{"formula": "Al4In3As6Sb", "sg": "Imm2", "xc": "HSE06 hybrid DFT", "E_f [eV atom⁻¹]": -0.46}
{"formula": "Al4Rh4Ir4In3Cd", "sg": "P-43m", "xc": "SevenNet-0 (machine-learned potential)", "wavenumber of the lowest-lying optical phonon at the Brillouin zone centre (negative if imaginary) [cm-1]": 67.34}
{"formula": "Zr2WS4Se2", "sg": "P-6m2", "xc": "r²SCAN+D3(BJ)", "average DOS within approximately ±0.2 eV of the Fermi level [states/eV per atom]": 0.381}
{"formula": "Sn4SiC5", "sg": "R3m", "xc": "rev-vdW-DF2", "E_f [eV atom⁻¹]": 1.20}
{"formula": "Cd2SiGeP3As", "sg": "P1", "xc": "DFT (PBEsol)", "E_f [eV atom⁻¹]": -0.13}
{"formula": "Ti5Se4", "sg": "I4/m", "case": "at 5 GPa", "xc": "r2SCAN meta-GGA", "lattice constant a [Å]": 9.523, "c [Å]": 3.438, "D_calc [g cm⁻³]": 5.914, "mean NN distance [Å]": 2.567, "d_min(Se–first shell) [Å]": 2.554, "largest Se–ligand distance in the first coordination shell [Å]": 2.674}
{"formula": "Hf2OsIn", "sg": "P4/mmm", "xc": "HSE12", "cell volume per atom [Å^3/atom]": 19.8}
{"formula": "Al2NiNd", "sg": "Cmcm", "case": "-2% uniaxial strain along [001]", "xc": "PET-OMat-S (machine-learned potential)", "E(ε) − E(0) [meV atom⁻¹]": 2.201, "axial stress under uniaxial loading (tensile positive) [GPa]": -1.852}
{"formula": "MnRhCoGe", "sg": "F-43m", "xc": "HSE06 hybrid DFT", "calculated bandgap [eV]": 0.00}
{"formula": "TiKCs2F6", "sg": "Fm-3m", "xc": "DFT (PBEsol)", "average DOS within approximately ±0.2 eV of the Fermi level [states/eV per atom]": 0.819, "DOS spin polarization near EF [%]": 100, "highest spin moment of any atom [Bohr magnetons]": 0.801}
{"formula": "TaTiZr4N6", "sg": "Amm2", "case": "-2% biaxial strain in the (100) plane", "xc": "r2SCAN meta-GGA", "lattice constant a [Å]": 5.501, "lattice constant b [Å]": 3.048, "c [Å]": 15.84, "D_calc [g cm⁻³]": 8.478, "mean NN distance [Å]": 2.203, "d_min(Ti–first shell) [Å]": 2.177}
{"formula": "PtRhMnTa", "sg": "Pmmm", "case": "spins 120° spiral", "xc": "DFT (PBEsol)", "calculated bandgap [eV]": 0.00}
{"formula": "Ta3Ru", "sg": "Pm-3n", "xc": "HSE06 hybrid DFT", "cell volume per atom [Å^3/atom]": 16.8}
{"formula": "MnCo2La6", "sg": "P-31m", "xc": "DFT (PBEsol)", "remark": "without LO-TO splitting", "ω_max(Γ) [cm-1]": 137}
{"formula": "Fe6Cu3PdNi2", "sg": "P4/mmm", "case": "-0.75% biaxial strain in the (001) plane", "xc": "HSE06 hybrid DFT", "average DOS within approximately ±0.4 eV of the Fermi level [states/eV per atom]": 0.409, "DOS spin polarization near EF [%]": -47.32, "highest spin moment of any atom [Bohr magnetons]": 3.238}
{"formula": "Mo3Co5", "sg": "P4/mmm", "xc": "MS-B86bl", "remark": "not the ground state", "DOS spin polarization near EF [%]": -4.86, "highest spin moment of any atom [Bohr magnetons]": 1.589}
{"formula": "Cu4Ag3Ni", "sg": "P2/m", "xc": "r2SCAN meta-GGA", "E_f [eV atom⁻¹]": 0.17}
{"formula": "Al7Cu4Co", "sg": "Cmm2", "xc": "r2SCAN meta-GGA", "E_f [eV atom⁻¹]": -0.10}
{"formula": "wurtzite-stannite copper cadmium germanium sulfide", "sg": "Pmn2_1", "case": "+1% biaxial strain in the (010) plane", "xc": "HSE06 hybrid DFT", "calculated minimum direct band gap [eV]": 1.732, "E(ε) − E(0) [meV atom⁻¹]": 1.294, "average in-plane stress (tensile positive) [GPa]": 1.246, "measured": "unstrained Cu2CdGeS4 (orthorhombic wurtzite-like, Pmn21): band gap 2.05 eV (quoted from earlier experiment)"}
{"formula": "Al2In3P5", "sg": "C2/m", "case": "+2.4% biaxial strain in the (001) plane", "xc": "DFT-LDA", "average DOS within approximately ±0.2 eV of the Fermi level [states/eV per atom]": 0.479}
{"formula": "Tl2BaSe2O8", "sg": "R-3m", "xc": "SOGGA", "E_f [eV atom⁻¹]": -1.26}
{"formula": "3R-molybdenum diselenide", "case": "-1% uniaxial strain along [0001]", "xc": "LDA (VWN)", "harmonic mean of the directional hole effective masses [m0]": 0.984, "measured": "MoSe2 (phase not stated): hole mass 0.67 m_e (monolayer, spin-resolved, lighter of two spin-split valence bands)"}
{"formula": "In3MgCd4", "sg": "R-3m", "xc": "DFT (PBEsol)", "wavenumber of the lowest-lying optical phonon at the Brillouin zone centre (negative if imaginary) [cm-1]": 25.53}
{"formula": "SnPt6Sr2", "sg": "C2/m", "case": "on the lattice of Sr2Ni6Sn", "xc": "SOGGA11", "average DOS within approximately ±0.2 eV of the Fermi level [states/eV per atom]": 0.363}
{"formula": "C22F14 (perfluoropentacene)", "sg": "C2/m", "case": "at 4 GPa", "xc": "PET-OMAD-S+D3(BJ) (machine-learned potential)", "wavenumber of the lowest-lying optical phonon at the Brillouin zone centre (negative if imaginary) [cm-1]": 34.43}
{"formula": "NiCrF6", "sg": "R-3", "xc": "r2SCAN meta-GGA", "cell volume per atom [Å^3/atom]": 11.4}
{"formula": "ZnTiLa2As2O2", "sg": "P-4m2", "xc": "SevenNet-l3i5 (machine-learned potential)", "bulk modulus [GPa]": 66}
{"formula": "AgMgCl3", "sg": "P2_1/m", "xc": "DFT (PBEsol)", "E_f [eV atom⁻¹]": -1.30}
{"formula": "AgMn2Ta3", "sg": "P4/mmm", "xc": "DFT (PBEsol)", "D_calc [g cm⁻³]": 13.99, "mean NN distance [Å]": 2.655, "lattice constant a [Å]": 2.971, "c [Å]": 10.23, "d_avg (Ta site to first-shell neighbours) [Å]": 2.708}
{"formula": "BiNa2LaS4", "sg": "P-1", "case": "-1% uniaxial strain along [001]", "xc": "DFT (PBEsol)", "harmonic mean of the directional hole effective masses [m0]": 0.926, "E(ε) − E(0) [meV atom⁻¹]": 0.522, "axial stress under uniaxial loading (tensile positive) [GPa]": -0.619}
{"formula": "UGeO4", "sg": "I4_1/amd", "xc": "DFT (PBEsol)", "wavenumber of the lowest-lying optical phonon at the Brillouin zone centre (negative if imaginary) [cm-1]": 88.21}
{"formula": "PbSn3In4Te4", "sg": "Pm", "xc": "r²SCAN+D3(BJ)", "mean distance between the tin site and the 4 closest atoms [Å]": 2.789}